Simulation summary

Crystal & Space group & Functional & Remark & Result & experiment \\
\hline
NiCu₂SiO₅ & C2/m & r2SCAN+U & - & maximum on-site magnetic moment 1.71 μB; spontaneous magnetization 0.00 T; energy of the lowest non-ferromagnetic order relative to the ferromagnetic state -9 meV per magnetic atom & - \\
Al16Ti7RuO40 & Fmm2 & r2SCAN meta-GGA & the magnetic order is undecided & maximum on-site magnetic moment 1.10 μB; spontaneous magnetization 0.04 T; energy of the lowest non-ferromagnetic order relative to the ferromagnetic state 0.0 meV per magnetic atom & - \\
V₂MnO₅ & Cmcm & r2SCAN+U+rVV10 & - & maximum on-site magnetic moment 4.08 μB; spontaneous magnetization 0.00 T; energy of the lowest non-ferromagnetic order relative to the ferromagnetic state -8 meV per magnetic atom & - \\
Hg₂Sc₇Te₂ & Imm2 & r2SCAN meta-GGA & the magnetic order is undecided & maximum on-site magnetic moment 0.22 μB; spontaneous magnetization 0.10 T; absolute spin polarisation at the Fermi level 8 %; energy of the lowest non-ferromagnetic order relative to the ferromagnetic state 3 meV per magnetic atom & - \\
Zn₁₆MgTl₁₅Li₁₆S₃₂ & P1 & r2SCANh & the magnetic order is undecided & maximum on-site magnetic moment 0.12 μB; spontaneous magnetization 0.01 T & - \\
double perovskite MoCoBa₂O₆ & - & r2SCAN+U & - & maximum on-site magnetic moment 2.64 μB; spontaneous magnetization 0.00 T; energy of the lowest non-ferromagnetic order relative to the ferromagnetic state -9 meV per magnetic atom & ordered moment = 2 μB (for Co, 4 K, neutron diffraction) \\
Zr₄UN₅ & I4/m & r2SCAN meta-GGA & the magnetic order is undecided & maximum on-site magnetic moment 0.61 μB; spontaneous magnetization 0.00 T; absolute spin polarisation at the Fermi level 0.00 %; energy of the lowest non-ferromagnetic order relative to the ferromagnetic state -1 meV per magnetic atom & - \\
YMoO3 & R-3 & r2SCAN+U & - & maximum on-site magnetic moment 1.77 μB; spontaneous magnetization 0.00 T; energy of the lowest non-ferromagnetic order relative to the ferromagnetic state -53 meV per magnetic atom & - \\
Al₃Y₄Si & Imm2 & r2SCAN meta-GGA & the magnetic order is undecided & maximum on-site magnetic moment 0.14 μB; spontaneous magnetization 0.00 T; absolute spin polarisation at the Fermi level 0.00 %; energy of the lowest non-ferromagnetic order relative to the ferromagnetic state -2 meV per magnetic atom & - \\
Ta₂Ni₂Mg₂O₉ & P3̄c1 & r2SCAN+U & - & maximum on-site magnetic moment 1.71 μB; spontaneous magnetization 0.00 T; energy of the lowest non-ferromagnetic order relative to the ferromagnetic state -3 meV per magnetic atom & - \\
CeIrGe & Pnma & r2SCAN meta-GGA & - & maximum on-site magnetic moment 0.61 μB; spontaneous magnetization 0.17 T; absolute spin polarisation at the Fermi level 50 %; energy of the lowest non-ferromagnetic order relative to the ferromagnetic state 10 meV per magnetic atom & - \\
L10 manganese aluminum & - & r2SCAN meta-GGA & - & maximum on-site magnetic moment 3.19 μB; spontaneous magnetization 0.00 T; absolute spin polarisation at the Fermi level 0.00 %; energy of the lowest non-ferromagnetic order relative to the ferromagnetic state -53 meV per magnetic atom & MnAl (L1_0, P4/mmm): saturation magnetisation = 0.704 T (298 K); MnAl (τ, P4/mmm): ordered moment = 1.94 μB (for Mn) \\
PdBaO₃ & Pm3̄m & r2SCAN meta-GGA & the magnetic order is undecided & maximum on-site magnetic moment 0.23 μB; spontaneous magnetization 0.10 T; absolute spin polarisation at the Fermi level 43 %; energy of the lowest non-ferromagnetic order relative to the ferromagnetic state 4 meV per magnetic atom & - \\
TiCrSe₄ & P2/m & r2SCAN meta-GGA & - & maximum on-site magnetic moment 2.65 μB; spontaneous magnetization 0.21 T; absolute spin polarisation at the Fermi level 51 %; energy of the lowest non-ferromagnetic order relative to the ferromagnetic state 8 meV per magnetic atom & - \\
Ti₄N & Pm3̄m & r2SCAN meta-GGA & - & maximum on-site magnetic moment 0.69 μB; spontaneous magnetization 0.00 T; absolute spin polarisation at the Fermi level 0.00 %; energy of the lowest non-ferromagnetic order relative to the ferromagnetic state -10 meV per magnetic atom & - \\
PdBi₇Sb₂₄S₄₈ & P1 & r2SCAN+rVV10 & the magnetic order is undecided & maximum on-site magnetic moment 0.34 μB; spontaneous magnetization 0.01 T; energy of the lowest non-ferromagnetic order relative to the ferromagnetic state 0.0 meV per magnetic atom & - \\
NbBi₁₅Lu₁₆O₄₈ & P1 & r2SCAN meta-GGA & the magnetic order is undecided & maximum on-site magnetic moment 0.89 μB; spontaneous magnetization 0.02 T; energy of the lowest non-ferromagnetic order relative to the ferromagnetic state 0.0 meV per magnetic atom & - \\
Gd11BiAl20O48 & F222 & r2SCAN meta-GGA & the magnetic order is undecided & maximum on-site magnetic moment 6.87 μB; spontaneous magnetization 0.09 T; energy of the lowest non-ferromagnetic order relative to the ferromagnetic state -1 meV per magnetic atom & - \\
Sc₆Y₂O & I4/mmm & r2SCAN meta-GGA & the magnetic order is undecided & maximum on-site magnetic moment 0.28 μB; spontaneous magnetization 0.00 T; absolute spin polarisation at the Fermi level 0.00 % & - \\
Sc₂CaO & R3̄m & r2SCAN meta-GGA & - & maximum on-site magnetic moment 0.18 μB; spontaneous magnetization 0.00 T; absolute spin polarisation at the Fermi level 0.00 %; energy of the lowest non-ferromagnetic order relative to the ferromagnetic state -17 meV per magnetic atom & - \\
Ti7VF24 & P-1 & r2SCAN+U & - & maximum on-site magnetic moment 1.61 μB; spontaneous magnetization 0.24 T; energy of the lowest non-ferromagnetic order relative to the ferromagnetic state 3 meV per magnetic atom & - \\
Co3GaN & Pm-3m & r2SCAN meta-GGA & - & maximum on-site magnetic moment 1.05 μB; spontaneous magnetization 0.73 T; absolute spin polarisation at the Fermi level 48 %; energy of the lowest non-ferromagnetic order relative to the ferromagnetic state 82 meV per magnetic atom & - \\
NpHg₂O₄ & P2₁/c & r2SCAN+rVV10 & - & maximum on-site magnetic moment 0.97 μB; spontaneous magnetization 0.00 T; energy of the lowest non-ferromagnetic order relative to the ferromagnetic state -10 meV per magnetic atom & - \\
V₁₆FeSi₇O₅₆ & P1̄ & r2SCAN meta-GGA & the magnetic order is undecided & maximum on-site magnetic moment 3.03 μB; spontaneous magnetization 0.04 T; energy of the lowest non-ferromagnetic order relative to the ferromagnetic state 0.0 meV per magnetic atom & - \\
PtFe₅ & Cmmm & r2SCAN meta-GGA & - & maximum on-site magnetic moment 2.98 μB; spontaneous magnetization 2.27 T; absolute spin polarisation at the Fermi level 31 %; energy of the lowest non-ferromagnetic order relative to the ferromagnetic state 192 meV per magnetic atom & - \\
ZrYSb & I4/mmm & r2SCAN meta-GGA & the magnetic order is undecided & maximum on-site magnetic moment 0.08 μB; spontaneous magnetization 0.05 T; absolute spin polarisation at the Fermi level 23 %; energy of the lowest non-ferromagnetic order relative to the ferromagnetic state 0.0 meV per magnetic atom & - \\
Fe₂LaGe₂ & I4/mmm & r2SCAN meta-GGA & - & maximum on-site magnetic moment 2.86 μB; spontaneous magnetization 0.69 T; absolute spin polarisation at the Fermi level 42 %; energy of the lowest non-ferromagnetic order relative to the ferromagnetic state 12 meV per magnetic atom & - \\
Ca₃MnZr₄As₈O₃₂ & I4̄2m & B3LYP & the magnetic order is undecided & maximum on-site magnetic moment 4.32 μB; spontaneous magnetization 0.10 T & - \\
Ti₃Ge₂ & P4/mbm & r2SCAN meta-GGA & the magnetic order is undecided & maximum on-site magnetic moment 0.40 μB; spontaneous magnetization 0.00 T; absolute spin polarisation at the Fermi level 0.00 %; energy of the lowest non-ferromagnetic order relative to the ferromagnetic state -5 meV per magnetic atom & - \\
WVSe₄ & P6̄m2 & r2SCAN+rVV10 & the magnetic order is undecided & maximum on-site magnetic moment 1.03 μB; spontaneous magnetization 0.09 T; absolute spin polarisation at the Fermi level 37 %; energy of the lowest non-ferromagnetic order relative to the ferromagnetic state 0.0 meV per magnetic atom & - \\
In₃Ba₇O₂ & I4/mmm & r2SCAN meta-GGA & - & maximum on-site magnetic moment 0.58 μB; spontaneous magnetization 0.00 T; absolute spin polarisation at the Fermi level 0.00 %; energy of the lowest non-ferromagnetic order relative to the ferromagnetic state -7 meV per magnetic atom & - \\
Pt₁₇La₂₇Ge & P1 & r2SCAN meta-GGA & the magnetic order is undecided & maximum on-site magnetic moment 0.03 μB; spontaneous magnetization 0.01 T; absolute spin polarisation at the Fermi level 1 % & - \\